GeBiSbS4 (#119) / MACE-MPA-0 (machine-learned potential) / V/N 24 Å³ per atom
A15 Mo3Ge / GGA-PBEsol / V/N 15 Å³ per atom
AuCuSn2 (Pnnm) / WC / formation enthalpy -0.1 eV per atom
ordered Ga0.5Al0.5Sb (#156), (11-20) biaxial strain, ε = -4.5% / DFT-LDA / min. optical phonon freq. at Γ (imag. as negative) 28.90 cm^-1
CoPd3Ni2Si3 (#119) / PET-OMat-S (machine-learned potential) / V/N 15 Å³ per atom
NiAs-type BaO (P63/mmc), +1% biaxial strain in the (0001) plane / GW (G0W0 from PBEsol) / theoretical Eg^dir 3.725 eV [expt.: unstrained BaO (NaCl type, Fm-3m): smallest direct gap 3.98 eV (single crystal, 2 K, direct gap at X point)]
KLiMnO3 (#63) / PBE+U / V/N 12 Å³ per atom
Ga4P2AsSb (#6) / GGA-PBE (remark: doubtful) / isotropic shear modulus μ (Hill approximation) 38.39 GPa / Hill Young's modulus EH 95.22 GPa / Hill-averaged Poisson ratio 0.240 / empirical Vickers hardness estimate 5.797 GPa / longitudinal wave speed cL in a polycrystal 4.893 km/s / polycrystalline shear wave velocity 2.861 km/s
ordered Ga0.75Al0.25N (#156), at 5 GPa / GGA-PBEsol / ΔV/V -2.433 %
Sr3CuFe2O6 (#123), (001) plane strained biaxially by +1.6%, remaining dimensions unchanged / GGA-PBEsol / net magnetization 0.5 μ_B/atom
TiHf2NbO8 (P2), -0.75% uniaxial strain along [010] / MACE-MPA-0 (machine-learned potential) / strain energy Es 0.263 meV per atom / axial stress under uniaxial loading (tensile positive) -0.822 GPa
titanium(III) nitride, with the lattice vectors of HfN / GGA-PBE / elastic constant C44 129.0 GPa / Hill-averaged Poisson ratio 0.153 / longitudinal wave speed cL in a polycrystal 7.291 km/s / polycrystalline shear wave velocity 4.666 km/s / θD^el 673.1 K [expt.: unstrained TiN (B1, Fm-3m): Debye temperature 636 K (calorimetric, computed per mole of metal atoms, not per mole of all atoms, low-temperature specific heat); unstrained TiN (cubic, Fm-3m): Poisson's ratio 0.19]
PdInSn (Amm2) / PET-OMat-S (machine-learned potential) (remark: without LO-TO splitting) / highest optical phonon frequency at Γ 137 cm^-1
Bi2Te3, sheet, +1.5% biaxial strain in its plane / GGA-PBE / ionization energy 5.5 eV
ZnCdGaAl3O8 (#160) / r2SCAN+D3(BJ) / V/N 10 Å³ per atom
indium monoarsenide (#194) / PBE+D3(BJ) (remark: without LO-TO splitting) / highest optical phonon frequency at Γ 139 cm^-1 [expt.: InAs (zinc blende, F-43m): highest zone-centre phonon 218.7 cm⁻¹ (300 K, micro-Raman backscattering)]